CaZnPI (space group R3m, no. 160) / AM05 / volume: 28 Å³ per atom
TaWN2 (space group P3m1, no. 156), under biaxial strain of +1% in the (11-20) plane / PBE / volume: 13 Å³ per atom
fcc Au / PBEsol / volume: 17 Å³ per atom [measured: volume 16.88 Å³/atom (293 K, diffraction)]
FeAl2O4 spinel / PBE / volume: 10 Å³ per atom [measured: volume 9.69 Å³/atom (diffraction)]
AuBiTe2 (space group P3m1, no. 156) / PBE+D3(BJ) / volume: 33 Å³ per atom
HfZr2Ti2N5 (space group I4/mmm, no. 139) / SevenNet-0 (machine-learned potential) / volume: 11 Å³ per atom
WZ InP / PBE / volume: 27 Å³ per atom [measured: InP (F-43m): volume 25.41 Å³/atom (diffraction)]
Pt3Cu4Al5 (space group Cmm2, no. 35) / SevenNet-0 (machine-learned potential) (remark: doubtful: it relaxed to a cell whose proportions differ from the given one's by over 8%) / volume: 14 Å³ per atom
ε-FeSi, uniaxial [111] strain of -4.5% / r2SCAN / volume: 10 Å³ per atom
GeSiO4 (space group C2, no. 5), under biaxial strain of -1.2% in the (001) plane / PBE / volume: 16 Å³ per atom
PdNi3Ge4 (space group Pm, no. 6), uniaxial [100] strain of -0.8% / PBE / volume: 14 Å³ per atom
LaCo2As2 (space group I4/mmm, no. 139) / SevenNet-l3i5 (machine-learned potential) / volume: 17 Å³ per atom [measured: volume 17.21 Å³/atom (298 K, diffraction)]